Simulation summary

rock salt cadmium(II) sulfide in Fm-3m / DFT-r2SCAN / calculated density 5.896 g/cm³ / mean NN distance 2.730 angstrom / length of lattice vector a 5.460 angstrom / average nearest-neighbor distance at the 6-coordinate Cd site 2.730 angstrom [experiment: a = 5.464 Å (powder); CdS (greenockite, hexagonal, P63mc): density = 4.82 g/cm³]
MgCu2F8 in I422 / DFT-HSE06 / length of lattice vector a 5.210 angstrom / cell length c 9.540 angstrom / calculated density 3.891 g/cm³ / mean NN distance 1.796 angstrom
Ti5In4Ga in P4/mmm, [110] axis strained uniaxially by +3% / optB86b-vdW / N(E) within ~0.2 eV of EF 0.858 states/eV per atom
Sr2Sc2O5 in P4/mmm, [100] axis strained uniaxially by -1% / vdW-DF2 / conduction-band effective mass 0.79 m_0
In2Ga3As5 in Imm2 / MACE-MPA-0 (machine-learned potential) / incompressibility 56 GPa
Zr2Pt2Se5Te3 in P3m1 / OFR2 / N(E) within ~0.4 eV of EF 0.314 states/eV per atom
Y2WMoGe2C in Cm / DFT-r2SCAN / shortest Ge–X distance (X in the first shell) 2.574 angstrom / largest Ge–ligand distance in the first coordination shell 2.663 angstrom
Ru6Cu2IrCo6 in Cm, [001] axis strained uniaxially by -1.6% / HISS (remark: not the ground state) / calculated energy band gap 0.00 eV
Fe2CoNi9 in P4/mmm / MACE-MPA-0 (machine-learned potential) / elastic stiffness coefficient c44 136.1 GPa / Poisson's ratio (Voigt–Reuss–Hill average) 0.290 / aggregate compressional wave velocity VP 6.364 km s⁻¹ / transverse acoustic velocity vT in polycrystalline form 3.463 km s⁻¹ / ΘD (elastic) 515.6 K
hexagonal iron monogermanide in P6/mmm / RPA@PBEsol (remark: doubtful: it includes the strain energy of another functional's geometry) / formation energy -0.05 eV per atom
NiWSe4 in P2/c, [100] axis strained uniaxially by +0.75% / DFT-HSE06 / N(E) within ~0.4 eV of EF 0.458 states/eV per atom
RbYbSe2 in R-3m, under biaxial strain of -0.5% in the (0001) plane / MACE-MPA-0 (machine-learned potential) (remark: doubtful: it relaxed to a cell whose proportions differ from the given one's by over 8%) / average volume per atom 33.0 Å³/atom
Rb3KCu2Sb2 in Pm, [100] axis strained uniaxially by -1.2% / DFT-r2SCAN / ΔE vs. the undeformed cell 0.129 meV/atom / applied uniaxial stress (σ > 0 for tension) -0.114 GPa
Hf3CN2 in C2/m, C2/m order with 50% unlike pairs / DFT (LDA) / N(E) within ~0.4 eV of EF 0.262 states/eV per atom
Ta2WS2Se4 in P3m1 / HSEsol / calculated energy band gap 0.00 eV
Al3GaGe4Se4 in R-3m / HLE16 / hole effective mass (harmonic mean over directions) 0.224 m_0
Ga3AlTeSe3 in P3m1, under 4 GPa / DFT (LDA) / calculated energy band gap 0.34 eV
TiFe4Ir in F-43m, UUDD spin arrangement / r2SCAN+SOC / net spin moment 0.00 Bohr magnetons per atom
Sn5Ge3O8 in P4mm, ordered P4mm structure with 17% unlike-atom pairs / r2SCAN+rVV10 / calculated density 6.146 g/cm³ / mean NN distance 2.155 angstrom / length of lattice vector a 3.713 angstrom / cell length c 18.41 angstrom
Ca3GeO5 in P-43m, under biaxial strain of -0.5% in the (001) plane / DFT-PBEsol / conduction-band effective mass 0.42 m_0
ScGaGe in Cmcm, lattice parameters set to ScSiGe values / DFT-HSE06 / calculated energy band gap 0.00 eV
WV2O6 in C2, spins ferromagnetic / DFT-r2SCAN / calculated energy band gap 0.00 eV
Mn5Ga2Si in I4/mmm / PET-OMat-S (machine-learned potential) / Hill shear modulus 82.78 GPa / E_VRH 207.5 GPa / Poisson's ratio (Voigt–Reuss–Hill average) 0.253 / aggregate compressional wave velocity VP 5.805 km s⁻¹ / transverse acoustic velocity vT in polycrystalline form 3.337 km s⁻¹ / ΘD (elastic) 477.4 K
Ti4Al3 in P6/mmm, [11-20] axis strained uniaxially by +1% / DFT-r2SCAN / average volume per atom 16.3 Å³/atom
La5Ga3 in P63/mcm / DFT (LDA) / calculated energy band gap 0.00 eV
ScPd3B in Pm-3m, lattice parameters set to LaPd3B values / DFT-HSE06 / N(E) within ~0.2 eV of EF 0.547 states/eV per atom / elastic stiffness coefficient c11 131.7 GPa / elastic stiffness coefficient c12 56.73 GPa / elastic stiffness coefficient c44 -2.63 GPa
betaII-lithium manganese orthosilicate / PBE+U / largest local magnetic moment (spin contribution) 4.590 μ_B
TaMoAuAl5 in Pmm2, under biaxial strain of -0.5% in the (100) plane / vdW-DF-cx / N(E) within ~0.2 eV of EF 0.315 states/eV per atom
HfSn4Se10 in P-3m1, [1-100] axis strained uniaxially by -1.5% / rev-vdW-DF2 / ΔE vs. the undeformed cell 1.742 meV/atom / applied uniaxial stress (σ > 0 for tension) -1.407 GPa
CdCoSe2 in P-4m2 / r2SCAN-L (remark: not the ground state; doubtful: it includes the strain energy of another functional's geometry) / formation energy -0.20 eV per atom
elemental phosphorus in Pa-3 / r2SCAN+D3(BJ) / onset energy of strong light absorption (abs. coeff. 10/μm) 2.609 eV / spectral reflectance at 589 nm 22.94 % / optical constant n at 589 nm 2.834 / 589 nm extinction coefficient 0.103 / optical constant n at 193 nm 1.788 / 193 nm extinction coefficient 0.000 [experiment: P (white, cubic, I-43m): refractive index = 2.1463]
Na2Zn3Cd5P2As4 in Fmm2 / DFT-HSE06 / formation energy -0.20 eV per atom